When Re2Ag [Fmmm] is calculated with PET-OMAD-S (machine-learned potential), the mean atomic volume is 15.4 Å³ per atom.
When Ti3ZrSi3Ge [Pm, no. 6] ((001) biaxial strain, ε = +2.4%) is calculated with r²SCAN+rVV10, the mean density of states in a window of roughly ±0.2 eV centred on EF is 0.284 states/eV per atom.
When VWNb2O8 [Cmm2, no. 35] (-4.5% biaxial strain parallel to (001), zero out-of-plane strain) is calculated with r²SCAN (remark: doubtful), the strain energy is 96.06 meV per atom.
We ran GGA-PBE on Fe2MnSi [R-3m, no. 166] ((11-20) biaxial strain, ε = -0.75%) (remark: doubtful) and found that its c lattice constant is 9.624 Å, its ρ_calc is 7.480 g/cm³, its mean NN distance is 2.385 Å, its smallest first-neighbour distance of manganese is 2.383 Å, its maximum first-shell Mn–neighbour separation r_max is 2.428 Å and its perpendicular strain ε⊥ along the (11-20) normal is 0.488 %.
When a freestanding sheet of MoS2 (biaxial in-plane strain ε = +2.4%) is calculated with GGA-PBE, the ionization potential (IP) is 5.77 eV.
When MnBaSb2 [I4/mmm, no. 139] (uniaxial strain ∥ [110]: +1.5%) is calculated with r²SCAN, the mean atomic volume is 31.2 Å³ per atom. As measured, unstrained MnBaSb2 (I4/mmm) has a volume of 31.22 Å³/atom (diffraction).
When orthorhombic NiGe [Pnma] is calculated with GGA-PBE, the mean atomic volume is 13.9 Å³ per atom. In experiments on it, the volume is 13.40 Å³/atom (diffraction).
When MgZn2Se3 [Immm] is calculated with PBE+D3, the formation energy per atom is -0.70 eV/atom.